{"formula": "Fr2PBr5", "sg": "I4mm", "xc": "r²SCAN+rVV10", "m_e* (DOS) [m₀]": 2.0, "conduction band effective density of states N_c at 300 K [cm^-3]": 7.1e+19, "ΔE to next CB [eV]": 0.66, "hole effective mass m_h* [m₀]": 2.1, "density of states effective mass of holes [m₀]": 4.8, "N_V (300 K) [cm^-3]": 2.6e+20}
{"formula": "Sc4SiTeSe2", "sg": "No. 10", "xc": "r2SCAN", "volume-normalised absorption cross-section of a small spherical particle in water over 400–700 nm [μm²/μm³]": 18, "volume-normalised absorption cross-section of a small spherical particle in water over 700–1350 nm [μm²/μm³]": 10}
{"formula": "ScCuNaTe3", "sg": "No. 11", "xc": "r²SCAN+rVV10", "absolute value of the nuclear quadrupole coupling constant of copper [MHz]": 13.4, "highest pure quadrupole resonance frequency of copper [MHz]": 7.28, "principal EFG component V_zz at the Sc site [×10²¹ V/m²]": -1.48, "η_Q(Sc)": 0.48, "absolute value of the nuclear quadrupole coupling constant of scandium [MHz]": 7.86, "highest pure quadrupole resonance frequency of scandium [MHz]": 1.64}
{"formula": "Zn3Pd6Sc", "sg": "No. 11", "xc": "r2SCAN", "ΔE_f [eV per atom]": -0.66}
{"formula": "orthorhombic Mo3Y2O12", "sg": "No. 60", "xc": "r2SCAN", "ΔE_f [eV per atom]": -2.72}
{"formula": "In3IrSc3Ge2", "sg": "No. 189", "xc": "r2SCAN", "Im ε_inter at ħω = 0.5 eV": 7.8, "Im ε_inter at ħω = 0.75 eV": 6.0, "Im ε_inter at ħω = 1 eV": 12, "Im ε_inter at ħω = 1.25 eV": 19, "Im ε_inter at ħω = 1.5 eV": 19, "Im ε_inter at ħω = 2 eV": 21}
{"formula": "BiCs3Sb2O6", "sg": "No. 164", "xc": "r2SCAN", "mean Bader charge on cesium atoms [e]": 0.83, "mean Bader charge on bismuth atoms [e]": 2.05, "mean Bader charge on antimony atoms [e]": 1.70, "mean Bader charge on oxygen atoms [e]": -1.32}
{"formula": "BaAg2Se2", "sg": "I41/amd", "xc": "r²SCAN+rVV10", "electron band mass [m₀]": 0.43}
{"formula": "PdBa2H4", "sg": "No. 62", "xc": "r2SCAN", "occupation n_5p per Ba atom": 6.0, "Ba 5p-band center vs. VBM (occupied states) [eV]": -13.28, "occupation n_4d per Pd atom": 9.5, "Pd 4d-band center vs. VBM (occupied states) [eV]": -2.24, "occupation n_1s per H atom": 1.5, "H 1s-band center vs. VBM (occupied states) [eV]": -3.40}
{"formula": "CoVTa", "sg": "No. 38", "xc": "r2SCAN", "occupation n_5d per Ta atom": 4.1, "E_F-referenced center of mass of the occupied Ta 5d partial DOS [eV]": -2.22, "occupation n_3d per V atom": 4.0, "E_F-referenced center of mass of the occupied V 3d partial DOS [eV]": -1.88, "occupation n_3d per Co atom": 7.8, "E_F-referenced center of mass of the occupied Co 3d partial DOS [eV]": -2.59}
{"formula": "Bi5AuSr8", "sg": "No. 82", "xc": "r²SCAN+rVV10", "ΔE_f [eV per atom]": -1.07}
{"formula": "CsVO6S", "sg": "No. 57", "xc": "r2SCAN", "S–O nearest-neighbor distance [Å]": 1.44, "V–O nearest-neighbor distance [Å]": 1.58, "Cs–O nearest-neighbor distance [Å]": 3.08}
{"formula": "PbCa2GeCl8", "sg": "No. 10", "xc": "r²SCAN+rVV10", "mean Bader charge on calcium atoms [e]": 1.61, "mean Bader charge on lead atoms [e]": 1.36, "mean Bader charge on germanium atoms [e]": 1.23, "mean Bader charge on chlorine atoms [e]": -0.73}
{"formula": "RuCr6Si", "sg": "No. 200", "case": "99Ru Mössbauer parameters", "xc": "r2SCAN", "δ(Ru) relative to metallic Ru [mm/s]": 0.23, "quadrupolar coupling constant at the Ru nucleus [mm/s]": 0.43, "principal EFG component V_zz at the Ru site [×10²¹ V/m²]": 5.54, "η_Q(Ru)": 0.00}
{"formula": "C5H8Cl3MnNO", "sg": "P21/c", "xc": "r²SCAN+rVV10", "cell volume per atom [Å³/atom]": 12.1, "measured": "volume = 12.60 Å³/atom (153 K, diffraction)"}
{"formula": "Ir2GeAs", "sg": "Pmc21", "xc": "r2SCAN", "remark": "metallic, and in good metals electrons carry most of the heat", "Pugh ratio (K/G)": 2.43, "longitudinal speed of sound [km/s]": 4.61, "speed of sound (transverse waves) [km/s]": 2.38, "Debye sound velocity v_D [km/s]": 2.66, "Debye temp. [K]": 316, "minimum lattice thermal conductivity κ_min [W m-1 K-1]": 0.83}
{"formula": "Cs2KMnF6", "sg": "I4/mmm", "xc": "r²SCAN+U", "hole effective mass along c [m₀]": 2.4}
{"formula": "C20H42S2", "sg": "No. 2", "xc": "r²SCAN+rVV10", "VB1–VB2 splitting [eV]": 0.50}
{"formula": "YbRu4B4", "sg": "I41/acd", "xc": "r2SCAN", "cell volume per atom [Å³/atom]": 11.5}
{"formula": "Al7CuLaCa", "sg": "No. 99", "xc": "r2SCAN", "partial DOS of Ca 3d states at E_F per eV and Ca atom": 0.23, "partial DOS of La 5d states at E_F per eV and La atom": 0.38, "partial DOS of La 4f states at E_F per eV and La atom": 0.11, "partial DOS of Cu 3d states at E_F per eV and Cu atom": 0.053, "partial DOS of Al 3p states at E_F per eV and Al atom": 0.18}
{"formula": "Zn5RhSc6", "sg": "No. 65", "xc": "r2SCAN", "remark": "metallic, and in good metals electrons carry most of the heat", "Pugh ratio (K/G)": 1.80, "longitudinal speed of sound [km/s]": 5.43, "speed of sound (transverse waves) [km/s]": 3.07, "Debye sound velocity v_D [km/s]": 3.41, "Debye temp. [K]": 387, "minimum lattice thermal conductivity κ_min [W m-1 K-1]": 0.93}
{"formula": "CeOsSi3", "sg": "I4mm", "xc": "r2SCAN", "bandgap calculated with spin–orbit coupling (SOC) [eV]": 0.00}
{"formula": "Sr3CrTa2O9", "sg": "P-3m1", "xc": "r²SCAN+U", "reflectance at 450 nm [%]": 10, "reflectance at 550 nm [%]": 9, "reflectance at 633 nm [%]": 5, "reflectance at 650 nm [%]": 5}
{"formula": "MoZrMgO6", "sg": "No. 102", "xc": "r2SCAN", "electron band mass [m₀]": 2.50}